Calculated properties

formula	space group	case	functional	remark	calculated minimum direct energy gap [eV]	measured
cubic Na2Te	No. 225	-	r2SCAN+rVV10	-	2.64	-
Na2CdGe2S6	Cc	-	optB88-vdW	-	2.08	-
wurtzite ZnS	No. 186	-	rVV10	-	1.81	band gap = 3.91 eV (2H, 2 K, gap at Gamma)
triclinic WCuO4	-	-	DFT-HSE06	-	3.67	-
Ba2ZrS4	I4/mmm	on the r2SCAN+rVV10 structure	mBJ	-	1.22	-
A-type Pr2O3	-	r²SCAN-relaxed geometry	LC-ωPBE	4f levels left out	10.96	-
orthorhombic BiSeI	No. 62	-	DFT-r2SCAN	-	1.89	BiSeI (Pnma): smallest direct gap = 1.39 eV (film, room-temperature photoluminescence peak)
Sr2YTaO6	P21/c	-	B3LYP	-	5.81	band gap = 4.7 eV (powder, diffuse reflectance)
orthorhombic Cu2Cs3I5	No. 62	-	BLYP	it relaxed far from the starting structure	2.17	optical gap = 4.25 eV (as the lowest-energy peak, at 10 K, by photoluminescence excitation spectroscopy, on a single crystal)
2D layered perovskite Cs3Sb2I9	-	-	HSE06+D3	-	1.80	-
monoclinic Pb5S2I6	No. 12	geometry optimized at the r²SCAN+rVV10 level	LC-ωPBE	-	6.76	optical gap = 2.0 eV (single crystal, 298 K, approximate value, reflectance)
chalcopyrite SnZnAs2	-	geometry optimized at the r²SCAN+rVV10 level	G0W0@r2SCAN	-	0.70	band gap = 0.73 eV (chalcopyrite, 300 K)
tetragonal TiAg2Cs2S4	No. 132	geometry optimized at the r²SCAN+rVV10 level	G0W0@r2SCAN, plus r2SCAN's shift by spin-orbit coupling	-	3.28	-
orthorhombic InYBa2Se5	No. 36	geometry optimized at the r²SCAN+rVV10 level	QSGW with the vertex	-	2.75	band gap = 2.31 eV (powder, diffuse reflectance)
black orthorhombic PbCsI3	-	geometry optimized at the r²SCAN+rVV10 level	G0W0@PBE	-	2.83	-
cerussite (PbCO3)	Pnma	-	HSEsol	-	4.66	band gap = 4.4 eV
monoclinic MgSrF4	No. 4	r²SCAN-relaxed geometry	LC-ωPBE	-	14.80	-
Ba3Tb2P4S16	Pbcn	-	r2SCAN0	4f levels left out	4.39	-
monoclinic Tl2Te3	No. 9	geometry optimized at the r²SCAN+rVV10 level	HISS	-	1.33	Tl2Te3 (C2/c): band gap = 0.7 eV (single crystal, conductivity and Hall effect)
CdI2-type CoBr2	-	at the r2SCAN+U+rVV10 geometry	HISS	-	4.47	CoBr2 (P-3m1): band gap = 3.0 eV (film, 1 layer, scanning tunnelling spectroscopy)
Ag3VO4	C2/c	on the r2SCAN structure	PBE0	-	3.18	-
iridarsenite (IrAs2)	-	-	SCAN	-	1.18	-
Cs3As	P63cm	-	HSEsol	-	0.56	-
orthorhombic RbSb	No. 19	geometry optimized at the r²SCAN+rVV10 level	PBE0	-	1.76	band gap = 0.88 eV
monoclinic Pb2VO8Se2Cl	No. 4	r²SCAN-relaxed geometry	DFT-HSE06	-	2.62	-
rock-salt KBr	No. 225	geometry optimized at the r²SCAN+rVV10 level	QSGW with the vertex	-	7.66	band gap = 7.5 eV (NaCl structure, approximate value)
hexagonal In2EuAs2	No. 194	-	r2SCAN0	-	0.94	In2EuAs2 (P63/mmc): band gap = 0.1 eV (doped, infrared interband onset)
monoclinic Al2SrO4	No. 4	r²SCAN-relaxed geometry	r2SCAN0	-	7.13	band gap = 6.5 eV
olivine Cd2GeO4	-	r²SCAN-relaxed geometry	G0W0@r2SCAN, plus r2SCAN's shift by spin-orbit coupling	-	3.25	-
orthorhombic Ag8GeS6	No. 33	r²SCAN-relaxed geometry	CAM-B3LYP	-	4.23	band gap = 1.4 eV (single crystal)
La2Ti2O7	P21	-	RPBE	-	3.08	band gap = 3.8 eV (monoclinic perovskite)
KB3O5	P21/c	-	PBE+D3	-	5.35	-